First-principles data

At the PBEsol level, cubic Rb<sub>2</sub>S (+1.5% uniaxial strain along [001]) shows a calculated bandgap of 2.00 eV.
Experimentally, unstrained GeO2 (rutile, P42/mnm) has a band gap of 4.68 eV (10 K, optical absorption). At the HSE06@PBE level, rutile GeO2 (P42/mnm) (+1.5% biaxial strain in the (001) plane, other dimensions held) shows a calculated bandgap of 3.09 eV.